Simulation summary

With PBEsol, we obtain for Pd$_\text{Ca}$ in CaGeO$_3$ perovskite (space group Pnma) (1 in 8) a total magnetic moment per cell of 2 μB and a largest atomic spin magnetic moment of 1.204 μB. With HSE06, we obtain for Ti$_4$CoRu$_5$Ir$_2$Al$_4$ (space group I4mm) (far pair) a N(E) within ~0.4 eV of E$_F$ of 0.148 states/eV per atom. With r²SCAN+rVV10, we obtain for Hf$_\text{Ti}$ in Ti$_2$Mo$_3$Si$_3$ (space group C2/c) (1 in 8) a N(E) within ~0.4 eV of E$_F$ of 0.579 states/eV per atom. With PBEsol, we obtain for Li$_2$AgAsS$_4$ (space group I$\bar{4}$2m) an electron effective mass m* of 0.49 mₑ. With PBEsol, we obtain for the La$_3$Bi$_2$Te(11$\bar{2}$0) surface (space group P$\bar{3}$m1) (6.9 Å film) a N(E) within ~0.2 eV of E$_F$ of 0.610 states/eV per atom. With HSE06, we obtain for Ca$_3$Sn (space group P6$_3$/mmc) a computed E$_{gap}$ of 0.00 eV. With r2SCAN, we obtain for ordered YPt$_2$In$_{0.5}$Al$_{0.5}$ (space group P$\bar{3}$m1) an E$_{form}$ of -1.16 eV/atom. Calculations on an isolated sheet of ordered W$_{0.5}$Mo$_{0.5}$S$_{1.5}$Te$_{0.5}$ (space group Cm) (1 layer) with HSE06@PBE yield a computed direct band gap of 1.894 eV. With PBEsol, we obtain for CdCo$_3$O$_4$ (space group Pm$\bar{3}$m) (remark: not the ground state) a volume per atom of 10.3 A^3/atom. Calculations on HfTiNi (space group Pnma) with r²SCAN+rVV10 yield a volume per atom of 16.3 A^3/atom. Calculations on BeMgGe2N4 (space group Ama2) with SevenNet-0 (machine-learned potential) yield a volume per atom of 10.7 A^3/atom. Calculations on Ti$_4$P$_5$ (space group I4/m) with MS-B86bl yield a spectral reflectance at 589 nm of 49.20 %, an index of refraction at 589 nm of 3.521, an extinction coefficient k at 589 nm of 2.699, an index of refraction at 193 nm of 1.548 and an extinction coefficient k at 193 nm of 1.884. Calculations on the TiPtCuAl(110) surface (space group F$\bar{4}$3m) (6.5 Å film) with PBEsol yield a computed E$_{gap}$ of 0.00 eV. With PET-OMat-S (machine-learned potential), we obtain for Zn substituting for Ga (next to 3 P and 1 Sb) in Ga2Al2P3Sb (space group Pm) (1 in 8) a substitutional energy of 0.34 eV. Calculations on ordered Ba$_{0.5}$Sr$_{0.5}$BiCuS$_3$ (space group Amm2) with MS2 (remark: doubtful) yield a hole eff. mass (directional harmonic avg.) of 1.908 mₑ. With HSE06, we obtain for Br$_\text{I}$ (site 1 of 2) in CsRb$_2$YI$_6$ (space group R3) (1 in 18) a substitutional energy of -0.58 eV. With PBEsol, we obtain for the CoNi$_2$Ga$_6$(10$\bar{1}$0) surface (space group P$\bar{3}$m1) (3.5 Å film) a N(E) within ~0.2 eV of E$_F$ of 0.571 states/eV per atom. With HSE06, we obtain for Ga$_\text{V}$ in LuVO$_4$ (space group C2/c) (1 in 4) a computed width of the largest electronic gap close to E$_F$ of 2.071 eV, a computed occupied-unoccupied gap of 1.721 eV, a total magnetic moment per cell of 2 μB and a largest atomic spin magnetic moment of 0.757 μB. Experiment gives undoped LuVO4 (I41/amd) a band gap of 3.76 eV (optical absorption). Calculations on the (100) surface of MgZrRh (space group P4/nmm) (9.7 Å film) with r²SCAN+D3(BJ)-ATM yield a N(E) within ~0.2 eV of E$_F$ of 0.562 states/eV per atom. With PBEsol, we obtain for Mg$_6$SSe$_5$ (space group P31m) a C$_{33}$ of 69.86 GPa, a C$_{44}$ of 14.29 GPa, a maximum phonon frequency at Γ (simulation cell) of 321.6 cm^-1, a Voigt-Reuss-Hill Poisson ratio ν$_{VRH}$ of 0.362, a longitudinal sound speed in the polycrystalline material of 4.731 km/s and a polycrystalline transverse sound velocity of 2.197 km/s. Calculations on an isolated sheet of ordered MoSe$_{1.5}$Te$_{0.5}$ (space group Pm) (1 layer) with r²SCAN+rVV10 (remark: doubtful: the gap is so narrow that the bands may be crossed or inverted) yield a computed E$_{gap}$ of 0.10 eV. Experiment gives MoSe1.5Te0.5 (alloy, P63/mmc) an optical gap of 1.42 eV (1 layer, photoluminescence peak). With HSE06, we obtain for the FeRhNi$_2$(100) surface (space group I4/mmm) (5.3 Å film) (remark: doubtful: it includes the strain energy of another functional's geometry) an E$_{surf}$ of 2.14 J m-2. With BEEF-vdW, we obtain for Mg$_2$Zn$_4$SSe$_5$ (space group P3m1) a computed width of the largest electronic gap close to E$_F$ of 1.491 eV and a computed occupied-unoccupied gap of 1.491 eV. With PBEsol, we obtain for P$_\text{Ge}$ in ordered Si$_{0.5}$Ge$_{0.25}$Sn$_{0.25}$ (space group P$\bar{3}$m1) (1 in 8) a substitutional energy of 0.41 eV. Calculations on Ge substituting for Sb (site 1 of 6) in In3Ga4AsSb6 (space group Cm) (1 in 18) with r2SCAN yield a cell length a of 7.626 Å, a lattice parameter b of 4.395 Å, a unit-cell edge length c of 25.45 Å, an average distance from the impurity site to the 4 nearest atoms of 2.547 Å and a relative change in volume per atom of -1.194 %. Calculations on As$_\text{W}$ (5-fold site) in triclinic La$_2$W$_2$O$_9$ (1 in 4) with HSE06 yield a computed width of the largest electronic gap close to E$_F$ of 2.496 eV, a computed occupied-unoccupied gap of 2.496 eV, a total magnetic moment per cell of 1 μB and a largest atomic spin magnetic moment of 0.584 μB. With PBEsol, we obtain for ordered Sc$_3$AsSe$_{1.5}$S$_{0.5}$ (space group C2) a bulk modulus B$_0$ of 93 GPa. With HSE06, we obtain for SnO$_2$ (space group Pnma) a cell length a of 9.178 Å, a lattice parameter b of 3.177 Å, a unit-cell edge length c of 11.20 Å, a density ρ of 6.130 g/cm³, a mean NN distance of 2.057 Å and a shortest interatomic distance d$_{min}$ of 2.052 Å. Experimentally, SnO2 (cassiterite, P42/mnm) has a density of 6.8 g/cm³ (natural mineral, specific gravity). Calculations on Co$_4$GaSe$_8$ (space group F$\bar{4}$3m) with r²SCAN+rVV10 yield a N(E) within ~0.4 eV of E$_F$ of 0.519 states/eV per atom. Calculations on the CaZnGe(10$\bar{1}$0) surface (space group P$\bar{6}$2m) (6.0 Å film) with HISS yield a vacuum work function of 3.11 eV. With r2SCAN, we obtain for the Cs$_3$ClBr$_2$(10$\bar{1}$0) surface (space group P$\bar{3}$m1) (4.3 Å film) an E$_{surf}$ of 0.21 J m-2. With r2SCAN, we obtain for Sn$_\text{Ga}$ (site 2 of 2) in ordered Ga$_{0.25}$Al$_{0.75}$As (space group P3m1) (25% Sn) (remark: doubtful: the moment doesn't fit the electron count, so bands are partly filled on this k-mesh) a total magnetic moment per cell of 0.714 μB and a largest atomic spin magnetic moment of 0.157 μB.